DFT-PBEsol gives potassium tetrafluoropalladate(II) (K₂PdF₄) (space group P4/mmm) (remark: without LO-TO splitting) a highest optical phonon frequency at Γ of 533 cm^-1. PET-OMat-S+D3(BJ) (machine-learned potential) predicts that ordered Hg₀.₅Zn₀.₅S (space group P3m1) (-3.6% biaxial strain in the (0001) plane) (remark: without LO-TO splitting) has a highest optical phonon frequency at Γ of 358 cm^-1. DFT (LDA) gives a sheet of Sb2Te3 (remark: without LO-TO splitting) a highest optical phonon frequency at Γ of 183 cm^-1. PET-OMat-S (machine-learned potential) gives In₂CoF₄ (indium cobalt fluoride) (space group I4/mmm) (remark: without LO-TO splitting) a highest optical phonon frequency at Γ of 381 cm^-1. SevenNet-0 (machine-learned potential) gives Pb₂ZrNbO₆ (lead zirconium niobium oxide) (space group P4/mmm) (remark: without LO-TO splitting) a highest optical phonon frequency at Γ of 592 cm^-1. DFT-PBEsol predicts that magnesium silicon nitride (MgSiN₂) (space group P3m1) (on the lattice of MgGeN2) (remark: without LO-TO splitting) has a highest optical phonon frequency at Γ of 972 cm^-1. In experiments on unstrained MgSiN2 (wurtzite-derived orthorhombic, Pna21), the highest zone-centre phonon is 1026 cm⁻¹ (powder, Raman). DFT-PBE predicts that beryllium silicon nitride (BeSiN₂) (space group P6̄m2) (remark: doubtful; without LO-TO splitting) has a highest optical phonon frequency at Γ of 1026 cm^-1. SevenNet-l3i5 (machine-learned potential) gives SnSrHfTiO₆ (space group Pmm2) (remark: without LO-TO splitting) a highest optical phonon frequency at Γ of 738 cm^-1.